{"formula": "GaOTi₃", "sg": "Cmcm", "case": "(110) slab, 5.9 Å thick film", "xc": "HSE06", "density of states within about 0.2 eV of the Fermi energy [states/eV per atom]": 0.494}
{"formula": "cubic antiperovskite Ca₃GeO", "sg": "Pm3̄m", "case": "substitutional sulfur impurity at the oxygen site (S_O), 1 of 8 replaced", "xc": "M06-2X", "calculated widest band gap in the vicinity of the Fermi level [eV]": 2.487, "calculated electronic gap between occupied and empty levels [eV]": 2.487, "expt.": "undoped Ca3GeO (Imma): band gap 0.8 eV (powder, diffuse reflectance)"}
{"formula": "Br₄Pb₆Se₃Te", "sg": "P1", "xc": "HSE06", "calculated electronic band gap [eV]": 1.69}
{"formula": "BiInSn", "sg": "I4mm", "xc": "r2SCAN", "V/N [A^3/atom]": 28.6}